Calculated properties

Q: What does HSE06 hybrid DFT give for MoRh6Ga (space group P4/mmm) (+2.4% uniaxial strain along [100])?
A: The density of states within about 0.2 eV of the Fermi energy is 0.409 states/eV per atom, the strain energy is 8.965 meV per atom and the uniaxial stress (tension positive) is 8.428 GPa.

Task: estimate the SevenNet-l3i5 (machine-learned potential) result for Nb5Fe (space group C2/m).
Answer: min. optical phonon freq. at Γ (imag. as negative) 76.90 1/cm

Task: estimate the mBEEF result for rhombohedral Sc2O3 (space group R-3c, No. 167) (remark: doubtful: it includes the strain energy of another functional's geometry).
Answer: ΔE relative to Pbca -21.20 meV per atom

Q: What does mBJ give for cubic SiN2 (space group Pa-3, No. 205) (biaxially strained by +2.4% in the (001) plane)?
A: The calculated energy gap is 6.04 eV.

Q: What does DFT (PBEsol) give for rhombohedral ScGaN2 (space group R-3m, No. 166) (in the unit cell of InGaN2)?
A: The min. optical phonon freq. at Γ (imag. as negative) is 89.22 1/cm.

Q: What does DFT (PBEsol) give for tetragonal Rh8Li3ZnGe4 (space group I4/mmm, No. 139)?
A: The density is 9.633 g cm⁻³, the average nearest-neighbor distance is 2.534 Å, the a is 5.949 Å, the unit-cell parameter c is 11.69 Å and the average nearest-neighbor distance at the 14-coordinate Rh site is 2.731 Å.

Q: What does DFT (PBEsol) give for tetragonal Sr2MgAl7 (space group P-4m2, No. 115)?
A: The cell volume per atom is 22.4 A^3/atom.

Q: What does PET-MAD-S 1.6 (machine-learned potential) give for monoclinic Co4AsP3Se4 (space group Cm, No. 8)?
A: The bulk elastic modulus is 129 GPa.

Task: estimate the HSE06 hybrid DFT result for orthorhombic Ca3SnF2 (space group Cmcm, No. 63) (under 2 GPa pressure).
Answer: a 8.898 Å, cell length b 11.45 Å, unit-cell parameter c 5.233 Å, density 3.450 g cm⁻³, average nearest-neighbor distance 2.439 Å and minimum first-shell distance around Sn 3.293 Å

Q: What does WC give for tetragonal Cu8Ru (space group I4/mmm, No. 139)?
A: The density of states within about 0.2 eV of the Fermi energy is 0.661 states/eV per atom.

Task: estimate the PET-MAD-S 1.6 (machine-learned potential) result for trigonal Sn4Si7C (space group P3m1, No. 156).
Answer: min. optical phonon freq. at Γ (imag. as negative) 38.09 1/cm

Task: estimate the r2SCAN+D3(BJ) result for COSe (space group R3m) (+4.5% biaxial strain in the (10-10) plane, other dimensions held) (remark: doubtful).
Answer: hole effective mass m_h* harmonically averaged over directions 2.488 m_0

Q: What does HSE06 hybrid DFT give for orthorhombic CsTlCu2Cl4 (space group I222, No. 23) (remark: doubtful: it relaxed to a cell whose proportions differ from the given one's by over 8%)?
A: The calculated minimum vertical band gap is 4.364 eV.

Q: What does MACE-MPA-0 (machine-learned potential) give for α-Ta2C (space group P-3m1) (-3% biaxial strain in the (10-10) plane)?
A: The strain energy is 46.71 meV per atom and the direction-averaged in-plane stress σ_ip (positive for tension) is -18.83 GPa.

Q: What does HSE06 hybrid DFT give for hexagonal Y6NiGe2 (space group P-62m, No. 189) (biaxially strained by -2% in the (10-10) plane)?
A: The calculated energy gap is 0.00 eV.

Task: estimate the DFT (PBEsol) result for MoPtCo (space group P21/m) (remark: without LO-TO splitting).
Answer: maximum zone-center phonon frequency (no LO-TO splitting) 254 1/cm

Q: What does OFR2 give for trigonal Hf3SSe2Te3 (space group P3m1, No. 156) (+1.6% (0001) biaxial strain, out-of-plane dimension fixed)?
A: The density of states within about 0.2 eV of the Fermi energy is 0.173 states/eV per atom.

Task: estimate the SOGGA result for trigonal TlPtBiO6 (space group P312, No. 149) (+1.6% (10-10) biaxial strain, out-of-plane dimension fixed).
Answer: density of states within about 0.2 eV of the Fermi energy 0.212 states/eV per atom, strain energy 4.753 meV per atom and direction-averaged in-plane stress σ_ip (positive for tension) 3.896 GPa

Q: What does DFT (PBEsol) give for tetragonal CuZnO2 (space group I4_1/amd, No. 141) (remark: doubtful)?
A: The formation energy per atom is -0.91 eV atom⁻¹.

Q: What does r2SCAN meta-GGA give for hexagonal ZrAu2Al (space group P6_3/mmc, No. 194) (biaxially strained by -2.4% in the (0001) plane)?
A: The cell volume per atom is 18.1 A^3/atom.

Q: What does DFT (PBEsol) give for Pb5Se3Te2 (space group C2/m) (at 1.5 GPa)?
A: The cell volume per atom is 29.5 A^3/atom.

Task: estimate the PBEsol+U result for rhombohedral LiFeSn2O6 (space group R3, No. 146) (FM configuration).
Answer: calculated energy gap 1.98 eV

Q: What does HSE12s give for rhombohedral Ag2TeI6 (space group R-3, No. 148)?
A: The calculated energy gap is 2.32 eV.

Task: estimate the r2SCAN meta-GGA result for δ′-Ti2N.
Answer: density of states within about 0.2 eV of the Fermi energy 0.426 states/eV per atom

Q: What does OFR2 give for CeAu2Ga2 (space group I4/mmm)?
A: The calculated energy gap is 0.00 eV.

Q: What does r2SCAN meta-GGA give for orthorhombic RhAgCu5Al (space group Pmm2, No. 25) (strained +1.12% in shear between [010] and [001])?
A: The density of states within about 0.2 eV of the Fermi energy is 0.378 states/eV per atom, the strain energy is 0.251 meV per atom and the tangential stress is 0.560 GPa.

Task: estimate the rev-vdW-DF2 result for trigonal Se (remark: doubtful: it relaxed to a cell whose proportions differ from the given one's by over 8%).
Answer: calculated minimum vertical band gap 0.513 eV
When it is measured, the smallest direct gap is 1.95 eV (at an unstated temperature).

Task: estimate the r2SCAN meta-GGA result for orthorhombic Ta2MoO8 (space group Cmm2, No. 35).
Answer: cell volume per atom 13.9 A^3/atom

Task: estimate the rev-vdW-DF2 result for monoclinic SnPt2O6 (space group C2/m, No. 12) (strained +4.5% in shear between [001] and [010]) (remark: doubtful).
Answer: average electron effective mass 1.18 m_0

Q: What does PET-OMat-S (machine-learned potential) give for orthorhombic CoNiPt2 (space group Pmmm, No. 47) (Pmmm site ordering, fraction of unlike pairs = 17%)?
A: The formation energy per atom is -0.10 eV atom⁻¹.

Task: estimate the r2SCAN meta-GGA result for tetragonal MgLi2SnSe4 (space group I-4, No. 82).
Answer: hole effective mass m_h* harmonically averaged over directions 0.603 m_0

Q: What does r2SCAN meta-GGA give for half-Heusler HfPtPb?
A: The bulk elastic modulus is 141 GPa.